At the HSE level, Cu2Ag7 (P-3m1) shows a calculated band gap of 0.0 eV. At the HSE level, the (11-20) surface of Sr2CuSi (R3m) (8.3 Å film) shows a WF of 2.8 eV. At the r²SCAN level, the Ga2Au2Y(100) surface (I4/mmm) (6.0 Å slab) shows a mean nearest-neighbor separation of 2.678 angstrom, a slab thickness d between the centres of the outermost atoms of 4.242 angstrom and a minimum nearest-neighbour distance of 2.557 angstrom. At the vdW-DF2 level, YO2 (C2/m) shows a calculated band gap of 4.1 eV. According to LDA, the (010) surface of KAu3Sn3 (Pmmn) (11.5 Å film) has a WF of 4.2 eV. According to LDA, the ZnHf2C(11-20) surface (R-3m) (4.9 Å slab) has a DOS near E_F (about ±0.2 eV) of 0.955 states/eV per atom. At the r2SCAN+SOC level, In replacing Bi (next to 1 Bi, 6 Ca and 1 Zn) in Bi3Zn2Ca2 (P-1) (site fraction 1/12) shows a DOS near E_F (about ±0.4 eV) of 0.186 states/eV per atom. According to HSE, the RuMnCaGe2(100) surface (I-4m2) (4.0 Å slab) has a WF of 3.7 eV. According to DD-r2SCANH, SnTl2HgI4 (C2/m) has a calculated widest DOS gap near the Fermi level E_F of 2.416 eV and a calculated E_gap (HOMO-LUMO) of 2.416 eV. According to r²SCAN, Pt3Ni5Rh6 (Amm2) has a total magnetic moment per atom of 0.7 μB/atom. At the SOGGA level, Ti3Zr2Ge4 (P2_1/c) shows a DOS near E_F (about ±0.4 eV) of 0.627 states/eV per atom. At the HSE level, AlCdCuTe3 (Cm) shows a calculated minimum direct energy gap of 1.464 eV. At the GGA-PBEsol level, Al replacing Fe in hexagonal FeGe (P6/mmm) (site fraction 1/18) shows a DOS near E_F (about ±0.4 eV) of 0.821 states/eV per atom, a spin polarization near the Fermi level of -47.11 %, a total magnetic moment per cell of 19.93 μ_B and a maximum local spin moment of 1.616 μ_B. According to HSE, Pb2PdCl6 (P21/c) has a calculated widest DOS gap near the Fermi level E_F of 2.983 eV and a calculated E_gap (HOMO-LUMO) of 2.983 eV. At the r2SCAN+D3(BJ) level, a sheet of InSb3S2Te4 (P1) (1 layer) shows a calculated minimum direct energy gap of 1.057 eV. According to r²SCAN, the PtPdGe(100) surface (I-4m2) (7.9 Å slab) has a WF of 4.9 eV. At the LMBJ level, Sr3CaGe2S8 (C2) shows a calculated band gap of 3.4 eV. According to HSE, CdP2 (Pna21) has an a-axis length of 9.941 angstrom, a unit cell dimension b of 5.438 angstrom, a c lattice constant of 5.200 angstrom, a mass density of 4.120 g/cm3, a mean nearest-neighbor separation of 2.297 angstrom and an average bond length from P to its 2 closest atoms of 2.182 angstrom. As measured, CdP2 (Pna21) has a = 9.9, b = 5.408, c = 5.171 Å (diffraction, on the paper's own axes) and a density of 4.18 g/cm³ (α, single crystal, X-ray). At the HSE12 level, Cd12Be3AsSe14 (I-4) shows a calculated widest DOS gap near the Fermi level E_F of 1.203 eV, a calculated E_gap (HOMO-LUMO) of 0.465 eV and a maximum local spin moment of 0.382 μ_B. According to r²SCAN, Ni6Pt5V (Immm) (remark: without LO-TO splitting) has a top zone-centre optical mode of 253 cm⁻¹. At the GGA-PBEsol level, Te replacing P in In2Ni8P (P4/mmm) (site fraction 1/4) shows a DOS near E_F (about ±0.4 eV) of 0.842 states/eV per atom. At the PET-OMat-S (machine-learned potential) level, Na2PdCrF7 (Imma) shows an atomic volume of 14 Å^3/atom. At the r²SCAN level, Cr replacing Rh in RhK2Rb2O4 (C2/m) (site fraction 1/4) shows an a-axis length of 9.309 angstrom, a unit cell dimension b of 6.359 angstrom, a c lattice constant of 6.524 angstrom, a mean dopant-site bond length (CN = 4) of 1.703 angstrom and a per-atom volume change ΔV/V_0 of 2.722 %. According to LDA, the Sn2Rh2Sr(101) surface (I4/mmm) (4.1 Å slab) (remark: doubtful: it includes the strain energy of another functional's geometry) has a surface energy σ of 1.4 J/m2.